Calculated properties

compound	space group	system	theory	remark	result	measured
orthorhombic FeS<sub>2</sub>	-	-1.5% biaxial strain parallel to (001)	PET-OMat-S (machine-learned potential)	-	strain energy 7.128 meV/atom; average in-plane stress (tensile positive) -5.778 GPa	-
Al<sub>2</sub>NP	P3m1, trigonal	-1% biaxial strain parallel to (0001)	PET-OMat-S (machine-learned potential)	without LO-TO splitting	highest Γ-point phonon frequency 639 cm⁻¹	-
CsCl-type RhMg	Pm-3m	-	PBE	-	cell volume per atom 15.2 Å³ per atom	volume 14.88 Å³/atom (diffraction)
NaLaS2	I41/amd	started as Fdd2	PBEsol	-	total energy with respect to the I41/amd structure 0.07 meV/atom	-
C<sub>2</sub>PbSn	P3m1, trigonal	-	PET-MAD-S 1.6 (machine-learned potential)	-	bulk modulus 93 GPa	-
S<sub>3</sub>Se<sub>3</sub>Zr<sub>2</sub>	-	ultrathin sheet, biaxially strained in plane by -2%	PET-MAD-S 1.6 (machine-learned potential)	-	strain energy 6.797 meV/atom; average in-plane stress σ<sub>2D</sub> (+ tensile, − compressive) -2.245 N/m	-
2H-WSe2	P63/mmc	+1% biaxial strain in the (0001) plane	LDA	-	average electron effective mass 0.46 mₑ	-
Al2PCl2Br	P2/m	+4.5% shear strain between [001] and [010]	PBE+D3(BJ)	doubtful: the cell may not be fully relaxed	calculated lowest direct bandgap 1.905 eV	-
PbS<sub>6</sub>Ti<sub>2</sub>Zr	P4/mmm, tetragonal	-	PBEsol	-	ρ 5.012 g/cm^3; average distance from each atom to its closest neighbor 2.511 angstrom; cell parameter a 4.412 angstrom; lattice parameter c 9.984 angstrom; average nearest-neighbor distance at the 12-coordinate Zr site 2.932 angstrom	-
Cd3Zn3S5Te	P3m1	-	PBEsol	-	E<sub>form</sub> -0.60 eV atom⁻¹	-
HgMnSSe	P3m1, trigonal	at a pressure of 1 GPa	PBE	-	magnetic moment per atom 1.24 μB/atom	-
InBiPBr	-	sheet, +2% biaxial strain in its plane	PBE	without LO-TO splitting	highest Γ-point phonon frequency 244 cm⁻¹	-
MoS<sub>2</sub>Se<sub>2</sub>Ta	P3m1, trigonal	-	rev-vdW-DF2	-	DOS within ~0.2 eV of E<sub>F</sub> 0.434 states/eV per atom	-
wurtzite MgO	P6<sub>3</sub>mc, hexagonal	at a pressure of 3 GPa	PET-OMAD-S (machine-learned potential)	-	cell volume per atom 10.9 Å³ per atom	MgO (Fm-3m) at ambient pressure: volume 9.34 Å³/atom (diffraction)
SnPtSe4	-	sheet, -1.2% biaxial strain in its plane	rev-vdW-DF2	-	ionisation energy 5.52 eV	-
MnO<sub>5</sub>PZn	C2/c, monoclinic	-	PBE+U	-	cell volume per atom 11.8 Å³ per atom	-
O<sub>6</sub>Pb<sub>2</sub>TiZr	P4mm, tetragonal	(001) biaxial strain, ε<sub>∥</sub> = +2.4%, ε<sub>⊥</sub> = 0	PBEsol	-	direction-averaged hole mass m<sub>h</sub> (harmonic mean) 0.577 mₑ	-
Ba<sub>4</sub>O<sub>6</sub>Pd	R-3c, rhombohedral	+2.4% biaxial strain parallel to (10-10)	PBE	-	direction-averaged hole mass m<sub>h</sub> (harmonic mean) 1.451 mₑ; strain energy 7.757 meV/atom; average in-plane stress (tensile positive) 2.963 GPa	-
rock-salt GeS	Fm-3m, cubic	-	PET-OMat-S (machine-learned potential)	-	cell volume per atom 20.1 Å³ per atom	GeS (Pnma): volume 20.48 Å³/atom (diffraction)
As<sub>2</sub>AuBaIn	P3m1, trigonal	uniaxial [0001] strain of +3%, laterally clamped	optB88-vdW	-	strain energy 5.299 meV/atom; uniaxial tensile stress (negative in compression) 1.912 GPa	-
PtSe<sub>4</sub>Ti	P2/m, monoclinic	at a pressure of 8 GPa	rev-vdW-DF2	doubtful	DOS within ~0.2 eV of E<sub>F</sub> 0.305 states/eV per atom	-
HfGeO4	Cmmm	-	PBE+U	-	cell volume per atom 11.3 Å³ per atom	HfGeO4 (I41/a): volume 10.34 Å³/atom (diffraction)
GeNi<sub>3</sub>PtSi<sub>3</sub>	Pm, monoclinic	+2.4% biaxial strain parallel to (001)	PBE	-	cell parameter a 5.477 angstrom; length of lattice vector b 3.536 angstrom; lattice parameter c 5.662 angstrom; ρ 7.998 g/cm^3; average distance from each atom to its closest neighbor 2.353 angstrom; shortest center-to-vertex distance in the Si coordination polyhedron 2.293 angstrom	-
O<sub>2</sub>Si	P6<sub>3</sub>22, hexagonal	-	TPSS	-	calculated energy band gap 5.82 eV	O2Si (α-quartz, P3121): band gap 8.9 eV
O<sub>4</sub>RbTbV	Pbcm, orthorhombic	-	PBE+U	-	cell volume per atom 14.5 Å³ per atom	-
O<sub>4</sub>SiTi	P2, monoclinic	[010] axis strained uniaxially by +0.8%	SevenNet-l3i5+D3(BJ) (machine-learned potential)	-	cell volume per atom 15.4 Å³ per atom	-
Li2TaNbO6	C2/m	+1.2% uniaxial strain along [100]	PBEsol	-	cell parameter a 5.098 angstrom; length of lattice vector b 9.553 angstrom; lattice parameter c 10.10 angstrom; ρ 5.310 g/cm^3; average distance from each atom to its closest neighbor 1.978 angstrom; shortest center-to-vertex distance in the Nb coordination polyhedron 1.951 angstrom	-
PSn	Fm-3m, cubic	lattice fixed to that of SnAs	AM05	-	DOS within ~0.2 eV of E<sub>F</sub> 0.349 states/eV per atom; mean carrier speed at the Fermi energy 13.15 10⁵ m/s	-
InN<sub>2</sub>Y	P4/mmm, tetragonal	-	PBEsol	without LO-TO splitting	highest Γ-point phonon frequency 461 cm⁻¹	-
Br<sub>3</sub>Cs<sub>2</sub>I<sub>3</sub>Te	R3m, rhombohedral	-	PBEsol	-	E<sub>form</sub> -1.14 eV atom⁻¹	-
ZrHfCu2	Pmma	at 16 GPa	PBE	-	cell parameter a 4.008 angstrom; length of lattice vector b 3.069 angstrom; lattice parameter c 10.17 angstrom; ρ 10.54 g/cm^3; average distance from each atom to its closest neighbor 2.564 angstrom; shortest center-to-vertex distance in the Hf coordination polyhedron 2.665 angstrom	-
GaInN<sub>2</sub>	P3m1, trigonal	-	PET-OMAD-S (machine-learned potential)	-	E<sub>form</sub> -0.24 eV atom⁻¹	-